Simulation summary

- hexagonal ZnS (zinc sulphide) (P63mc, no. 186), at p = 10 GPa: r²SCAN calculated smallest direct gap 3.194 eV [measured: ZnS (β, F-43m) at ambient pressure: band gap 3.6 eV (0 K)]
- trigonal S (sulfur) (P3221, no. 154): PET-OMat-S+D3(BJ) (machine-learned potential) (remark: doubtful: it relaxed to a cell whose proportions differ from the given one's by over 8%) average volume per atom 23 Å³ per atom [measured: S (Fddd): volume 25.76 Å³/atom (298 K, diffraction)]
- monoclinic Lu3YBa4O10 (C2, no. 5): B3LYP+SOC enthalpy of mixing ΔH_mix from the Ima2 end members Ba2Lu2O5 and Ba2Y2O5 -3.368 meV atom⁻¹
- HfTe3 (P21/m): r2SCAN+D3(BJ)-ATM average volume per atom 29 Å³ per atom
- tetragonal Bi2Li2O2SSe (P4mm, no. 99): GGA-PBEsol (remark: doubtful) harmonic mean of the directional hole effective masses 0.808 m_e
- PtO2 (P63mc), +2% biaxial strain in the (0001) plane: LDA average volume per atom 11 Å³ per atom
- trigonal Al3InP3As (P3m1, no. 156): PET-OMat-S (machine-learned potential) (remark: without LO-TO splitting) ω_max(Γ) 443 cm-1
- Mg5ZnO6 (P-3m1), +2.25% biaxial strain in the (0001) plane: GGA-PBEsol strain energy E_s 10.40 meV atom⁻¹, average in-plane stress (σ_xx + σ_yy)/2 (tensile > 0) 7.891 GPa
- NaCl-type yttrium antimonide: HSE N(E) within ~0.4 eV of E_F 0.081 states/eV per atom
- MoPt2 (Immm), -3% uniaxial strain along [010]: HSE average volume per atom 15 Å³ per atom [measured: unstrained MoPt2 (Immm): volume 14.77 Å³/atom (diffraction)]
- Ca3Zr2TiN6 (C2/m): GGA-PBEsol average volume per atom 12 Å³ per atom
- trigonal VZrHf2N4 (P3m1, no. 156): r²SCAN average volume per atom 11 Å³ per atom
- hexagonal Zr4SbC2As (P-6m2, no. 187): LDA heat of formation -1.0 eV atom⁻¹
- monoclinic TaLuS4 (C2/c, no. 15), +0.5% strain applied along the [001] axis: HSE12+SOC calculated smallest direct gap 1.692 eV, strain energy E_s 0.224 meV atom⁻¹, uniaxial stress (tension positive) 0.684 GPa
- monoclinic Cu2Ba2STeSe (Cm, no. 8), +2% biaxial (001) strain at constant perpendicular cell length: GGA-PBEsol (remark: without LO-TO splitting) ω_max(Γ) 252 cm-1
- orthorhombic LiAuNb (Cmme, no. 67), at p = 9 GPa: HISS calculated E_g 0.0 eV